TaNbO5 (Cm), neutral V_Ta, relative to the pure elements, supercell of 28 atoms | DFT (PBE) | formation energy E_f: 13.29 eV
Mg2ZnO3 (P-3m1), (11-20) surface, 4.5 Å film | HSE06 hybrid DFT | electron affinity χ: 3.16 eV
HfZrSe2Te2 (P3m1) | DFT-LDA | mean density of states in a window of roughly ±0.4 eV centred on E_F: 0.217 states/eV per atom
Al3As2Bi (I-4m2) | DFT (PBE) (remark: doubtful: it includes the strain energy of another functional's geometry) | formation energy per atom: -0.25 eV/atom
TaTe2 (P63/mmc), sheet, 3 layers | rSCAN | theoretical energy band gap: 0.00 eV [experiment: bulk TaTe2 (C2/m): band gap 0 eV (metallic, no gap)]
BN (boron nitride) (P-6m2), two-dimensional crystal, 3-layer-thick film | r2SCAN meta-GGA | theoretical energy band gap: 5.00 eV [experiment: BN (P-6m2): optical gap 6.15 eV (nanostructure, 1 layer, 4 K, deep-UV reflectance contrast)]
NiO (nickel oxide) (R-3m), neutral Li_i, 28-atom supercell | DFT (PBE) | greatest distance moved by any host atom: 0.282 Å
wurtzite indium nitride (P63mc), (10-10)-oriented surface, 12.4 Å slab | DFT (PBE) | mean NN distance: 2.133 Å | separation of the film's two opposite outermost atomic planes: 10.35 Å | shortest interatomic distance d_min: 2.060 Å
rutile MoO2 (P42/mnm), (001) surface, 6.7 Å film | r2SCAN+rVV10 | mean density of states in a window of roughly ±0.2 eV centred on E_F: 0.204 states/eV per atom
ThRhGa (P-62m) | DFT (PBEsol) | mean atomic volume: 19.7 Å³ per atom
WS2 (tungsten disulfide) (P63/mmc), two-dimensional crystal, 2-layer-thick film | DFT-LDA | VBM depth below vacuum: 5.50 eV [experiment: WS2 (R3m): ionisation energy 5.74 eV (film, 1 layer)]
wurtzite magnesium selenide, (11-20)-oriented surface, 8.4 Å slab | r2SCAN+D3(BJ) | VBM depth below vacuum: 6.60 eV
zinc blende indium phosphide (F-43m) | DFT (PBEsol) | theoretical E_g^dir: 0.350 eV [experiment: band gap 1.35 eV (sphalerite, at Γ)]
orthorhombic platinum silicide (Pnma), (100)-oriented surface, 13.9 Å slab | DFT (PBEsol) | surface energy σ: 1.74 J m-2
ScInAl2O6 (R3), Zn_Al (site 1 of 2), 1 out of 8 | DFT (PBEsol) | net spin magnetization integrated over the cell: 1 μB | largest atomic spin magnetic moment: 0.103 μB
ZnCl2 (I-42d), (110) surface, 5.8 Å film | DFT (PBEsol) | theoretical energy band gap: 4.31 eV